Simulation summary

We ran MS0 on CdZn3STe3 (R3m) and found that its calculated E_g (direct) is 1.187 eV.

We ran M11-L on LiBaP (P63/mmc) and found that its calculated E_g (direct) is 1.090 eV.

We ran LDA on HfSSe (P3m1) (pressure: 0.5 GPa) and found that its calculated E_g (direct) is 0.763 eV.

We ran GW (G0W0@r2SCAN) on SrFe2S4 (I4/m) and found that its calculated E_g (direct) is 2.822 eV.

When cesium hexafluoroaurate (R-3m) (-0.5% (0001) biaxial strain) is calculated with PBEsol, the calculated E_g (direct) is 2.395 eV.

We ran rVV10 on YHBr2 (P63/mmc) and found that its calculated E_g (direct) is 3.472 eV.

When gallium nitride is calculated with M06-SX, the calculated E_g (direct) is 3.578 eV. As measured, it has a band gap of 3.34 eV.

We ran HSE06+D3 on Bi2S2Se (R-3m) and found that its calculated E_g (direct) is 1.537 eV.